Simulation summary

Rb2CN2 in C2/m
functional: MS0
calculated largest energy gap near the Fermi level: 3.454 eV
calculated energy separation between the highest filled and lowest empty states: 3.454 eV

Mg2SiO4 in P-3m1, C substituting for O (site 1 of 2), 1 in 24
functional: DFT-HSE06
calculated largest energy gap near the Fermi level: 3.763 eV
calculated energy separation between the highest filled and lowest empty states: 3.763 eV
total spin moment ms of the cell: 2 Bohr magnetons
largest single-site spin moment (m_max): 0.814 Bohr magnetons
experiment: undoped Mg2SiO4 (forsterite, olivine, Pnma): band gap 8.8 eV (approximate)

Ga6AlAsSb6 in Imm2, neutral Al interstitial, 28-atom cell
functional: DFT-HSE06
calculated largest energy gap near the Fermi level: 0.394 eV
calculated energy separation between the highest filled and lowest empty states: 0.000 eV

NbW2ReSe8 in Imm2, neutral Se vacancy (site 4 of 4), 24-atom cell
functional: rev-vdW-DF2
calculated largest energy gap near the Fermi level: 0.387 eV
calculated energy separation between the highest filled and lowest empty states: 0.387 eV

Sr4HfO6 in R-3c, No. 167, neutral vacancy on the Sr sublattice (6-fold site), 44-atom cell
functional: DFT-HSE06
calculated largest energy gap near the Fermi level: 4.809 eV
total spin moment ms of the cell: 2 Bohr magnetons
largest single-site spin moment (m_max): 0.312 Bohr magnetons

MgZn7O8 in I-42m, No. 121, neutral vacancy on the Zn sublattice (site 2 of 3), 32-atom cell
functional: DFT-PBEsol
remark: doubtful: the moment doesn't fit the electron count, so bands are partly filled on this k-mesh
calculated largest energy gap near the Fermi level: 1.024 eV
calculated energy separation between the highest filled and lowest empty states: 0.000 eV

ZnTe in P6_422, No. 181, substitutional Si on the Zn site, 16.7% Si
functional: DFT-r2SCAN
calculated largest energy gap near the Fermi level: 0.882 eV
calculated energy separation between the highest filled and lowest empty states: 0.882 eV
experiment: undoped ZnTe (cubic, F-43m): band gap 2.2 eV (298 K)

Ga4PAs3 in P3m1, No. 156
functional: TPSSh
calculated largest energy gap near the Fermi level: 1.306 eV
calculated energy separation between the highest filled and lowest empty states: 1.306 eV
experiment: Ga4PAs3 (alloy, F-43m): band gap 1.72 eV (film, photoluminescence)

alpha-TeVO4, substitutional Ta on the vanadium site, 1 in 8
functional: r2SCANh
calculated largest energy gap near the Fermi level: 1.744 eV
calculated energy separation between the highest filled and lowest empty states: 1.744 eV
total spin moment ms of the cell: 8 Bohr magnetons
largest single-site spin moment (m_max): 1.620 Bohr magnetons

Ga2SeS in R-3m, No. 166, neutral vacancy on the S sublattice, 32-atom cell
functional: DD-r2SCANH
calculated largest energy gap near the Fermi level: 1.230 eV
calculated energy separation between the highest filled and lowest empty states: 1.230 eV

AgBS2 in R3c, Sb substituting for S (4-fold site), 1 in 12
functional: DFT-HSE06
calculated largest energy gap near the Fermi level: 1.642 eV
calculated energy separation between the highest filled and lowest empty states: 0.000 eV

InGa7P8 in Amm2, No. 38, neutral vacancy on the Ga sublattice (site 4 of 4), 32-atom cell
functional: DFT-HSE06
calculated largest energy gap near the Fermi level: 1.547 eV
calculated energy separation between the highest filled and lowest empty states: 0.000 eV